{"compound": "CuSiO₃", "space_group": "P2₁/m", "system": "Co_Cu, substitution level 1/6", "measured": "undoped CuSiO3 (dehydrated dioptase, R-3): band gap 3.52 eV (powder, 300 K, UV-VIS reflectance)", "method": "HSE06 hybrid DFT", "remark": "not the ground state", "theoretical maximum gap around the Fermi energy [eV]": 3.457, "theoretical electronic gap between occupied and empty levels [eV]": 3.457, "total magnetic moment per cell [μ_B]": 8, "largest on-site spin moment [μ_B]": 2.717}
{"compound": "Ba₃TaNbTiO₉", "space_group": "P3m1", "method": "HSE06 hybrid DFT", "remark": "doubtful: it includes the strain energy of another functional's geometry", "E_f [eV/atom]": -3.09}
{"compound": "MoSi₂", "space_group": "Pnma", "measured": "MoSi2 (I4/mmm): volume 13.42 Å³/atom (diffraction)", "method": "GGA-PBEsol", "mean atomic volume [Å3/atom]": 13.9}
{"compound": "TbCu4In", "space_group": "F-43m", "system": "Pd substituting for Cu, 1 in 16", "method": "GGA-PBEsol", "lattice parameter along the a axis [Å]": 7.157, "average of the 6 shortest interatomic distances from the doping site [Å]": 2.595, "volumetric strain based on volume per atom [%]": 0.994}